With PBEsol, we obtain for a neutral Ni vacancy in Co3Ni (P63/mmc) (24-atom cell, Co-rich) a defect formation enthalpy ΔHf of 2.07 eV.
With r2SCAN, we obtain for bismuth on the nitrogen site in calcium magnesium nitride (CaMg2N2) (P-3m1) (1 of 12 replaced) a theoretical largest Eg near the Fermi energy of 1.508 eV and a theoretical energy separation between the highest filled and lowest empty states of 1.508 eV. When undoped CaMg2N2 (P-3m1) is measured, the band gap is 3.25 eV (powder, optical reflectance).
Calculations on a neutral As vacancy in BaNbNiAs2 (I-4m2) (25-atom cell, from the pure elements) with r2SCAN yield a defect formation enthalpy ΔHf of 3.22 eV.
Calculations on neutral antisite nickel on the magnesium sublattice (site 2 of 3) in NiCrMg6O8 (P4/mmm) (32-atom supercell) with HSE06 yield a M_tot per cell of 12.89 Bohr magnetons and a largest local spin magnetic moment μ_spin of 3.509 Bohr magnetons.